Within LDA, CaHgPH (space group P63mc, No. 186) is found to have an average electron effective mass of 0.43 m_e. Within EV93, Lu2Bi4O9 (space group C2, No. 5) (constrained to the La2Bi4O9 lattice) is found to have an average electron effective mass of 0.79 m_e. Within LDA, AgAlSe2 (space group Ibam, No. 72) is found to have an average electron effective mass of 0.20 m_e. YInCl6 (space group C2/c, No. 15) was studied in LDA, where its average electron effective mass equals 0.83 m_e. Cd4GeSiO8 (space group P2/m, No. 10) was studied in r²SCAN, where its average electron effective mass equals 0.20 m_e. Within r²SCAN, Ti5Pt4NiGe5 (space group R3m, No. 160) is found to have an average electron effective mass of 2.38 m_e. HgZn4SeTe4 (space group Cm, No. 8) (at p = 6 GPa) was studied in GGA-PBEsol, where its average electron effective mass equals 0.08 m_e. TiS3 (space group P21/m, No. 11) (+1.5% shear deformation between [010] and [001]) was studied in HSE06+D3, where its average electron effective mass equals 0.73 m_e. AgBiTe (space group C2/c, No. 15) was studied in r²SCAN (remark: doubtful: the gap is so narrow that the bands may be inverted), where its average electron effective mass equals 0.19 m_e. Cd4ZnS5 (space group R3m, No. 160) was studied in WC, where its average electron effective mass equals 0.12 m_e. Within HSE06+D3(BJ), C7H5IO2 (space group P21, No. 4) is found to have an average electron effective mass of 3.72 m_e. Ca2Ga2O5 (space group Ima2, No. 46) (under biaxial strain of -2% in the (001) plane) was studied in GGA-PBEsol, where its average electron effective mass equals 0.33 m_e. In4GaP5 (space group I-4) was studied in vdW-DF-C09, where its average electron effective mass equals 0.05 m_e. ZnTe (space group P6422, No. 181) ((11-20)-plane biaxial strain: -3.6%, cell clamped out of plane) was studied in GGA-PBEsol, where its average electron effective mass equals 0.07 m_e. As measured, unstrained ZnTe (F-43m) has an electron mass of 0.13 m_e. Within LDA, As4GeS8 (space group F-43m, No. 216) is found to have an average electron effective mass of 0.31 m_e. PbBiAsS5 (space group P-1, No. 2) was studied in HSE (remark: doubtful), where its average electron effective mass equals 1.02 m_e. Within LDA (VWN), PbH3Cl (space group Cmc21, No. 36) is found to have an average electron effective mass of 0.40 m_e. InGa3P4 (space group P3m1) (-2% biaxial strain in the (10-10) plane) was studied in rev-vdW-DF2, where its average electron effective mass equals 0.17 m_e. Within r²SCAN, Cs2PbF2I4 (space group I4/mmm, No. 139) is found to have an average electron effective mass of 0.44 m_e. Within HSE, Ca2MgS3 (space group P-3m1, No. 164) is found to have an average electron effective mass of 0.41 m_e. GaO (space group Imm2, No. 44) was studied in GGA-PBEsol, where its average electron effective mass equals 0.23 m_e. Within optB88-vdW, C28H24N2O4S4 (space group P-1, No. 2) is found to have an average electron effective mass of 2.26 m_e. 4H-SiC (space group P63mc, No. 186) (+3% shear deformation between [1-100] and [11-20]) was studied in GGA-PBEsol, where its average electron effective mass equals 0.34 m_e. As measured, unstrained SiC (4H, P63mc) has an electron mass of 0.36 m_e (conductivity). C8H10N2Se6 (space group P1, No. 1) was studied in MS1 (remark: doubtful: the gap is so narrow that the bands may be inverted), where its average electron effective mass equals 4.24 m_e.